SnSb (space group P4/mmm, no. 123) by PBE (remark: doubtful) → Fermi velocity averaged over the Fermi surface 11.35 10⁵ m/s
HfSe2, sheet by PBE → ionization potential 5.7 eV
B₂CTe (space group P3m1, no. 156), 2D sheet, 1 layer thick by LDA → enthalpy of formation 0.9 eV per atom
NbW₂MoS₈ (space group P-6m2, no. 187), neutral native W interstitial (Wᵢ), 36-atom supercell by r²SCAN+rVV10 (remark: doubtful: the cells may differ in a second way, such as a distortion that only some of them made, so their differences needn't come from the stated change) → largest atomic shift in the host crystal 1.429 angstrom
CrVP₂ (space group Imm2, no. 44) by PBE → V/N 13 Å³ per atom
Ga2TeSe (space group P63mc), sheet, 3 layers by LDA → calculated bandgap energy 0.5 eV; vs measured: GaTe0.5Se0.5 (alloy, monoclinic, C2/m): band gap 1.8 eV (nanostructure, photoluminescence)
ordered Ga₀.₅Al₀.₅As(100) slab (space group C2, no. 5), 8.1 Å thick layer by PBE0@PBE → electron affinity 3.5 eV
IrPtSi2 (space group P21/m), (010) surface, 5.3 Å film by PBEsol → γ_surf 2.1 J m⁻²
rosiaite-type SrSb₂O₆, neutral Sb vacancy defect (Vac_Sb), relative to the pure elements, supercell of 27 atoms by r2SCAN → formation energy 13.3 eV
GaB5Sb3As3 (space group Cm) by PBE → enthalpy of formation 0.3 eV per atom
In₃Ga₂P₂As₃(11-20) slab (space group R3m, no. 160), 6.2 Å thick layer by HSE06 → calculated bandgap energy 1.0 eV
CsCl-type GdZn(110) slab, 5.1 Å thick layer by PBE → work function φ 3.3 eV
Sc₂GaN₃ (space group Cmc2₁, no. 36) by r2SCAN → εs 21
Sn2SiGe3 (space group P3m1), neutral Sn vacancy (site 1 of 4), 36-atom cell, from the pure elements by PBEsol (remark: doubtful) → formation energy 2.1 eV
2H-SnS2 (space group P-3m1), sheet, 4 layers by PBE+D3(BJ) → mean NN distance 2.583 angstrom, thickness t measured between outermost atomic centres 20.41 angstrom, mean interlayer spacing ⟨d⟩ 5.814 angstrom
HfGe₂SiO₈ (space group Pm, no. 6) by r²SCAN+rVV10 → calculated bandgap energy 2.5 eV
Sc₂InN₃(001) slab (space group Immm, no. 71), 9.6 Å thick layer by LDA → electron affinity 3.5 eV
γ-TiAl(101) slab (space group P4/mmm, no. 123), 4.6 Å thick layer by LDA (remark: doubtful: it includes the strain energy of another functional's geometry) → γ_surf 2.0 J m⁻²
LiFeAs (space group P4/nmm, no. 129) by r2SCAN (remark: doubtful: it relaxed to a cell whose proportions differ from the given one's by over 8%) → electronic density of states near the Fermi level (within about 0.4 eV) 0.457 states/eV per atom, spin polarization around the Fermi energy -7.77 %, max. atomic spin moment ms 2.752 μ_B
ScBiSb2Te6 (space group Pm) by r²SCAN+rVV10 → calculated bandgap energy 0.6 eV
Mg₂ZnO₃(100) slab (space group P2₁/m, no. 11), 15.3 Å thick layer by PBE+U (remark: doubtful: it includes the strain energy of another functional's geometry) → γ_surf 2.6 J m⁻²
TiS₂ (space group P6₃/mmc, no. 194), 2D sheet, 2-layer-thick film by rVV10 → ionization potential 6.6 eV
β-Sn(110) slab (space group I4₁/amd, no. 141), 12.4 Å thick layer by PBEsol → work function φ 4.4 eV; vs measured: Sn (A5, I41/amd): work function 4.31 eV (photoelectric)
ordered Sr₀.₅Ca₀.₅H₂, (010) slab, slab thickness of about 14 Å, indexed in the ordered cell, H atoms nearest the surface replaced with Cl by HSE06 → ionization potential 6.1 eV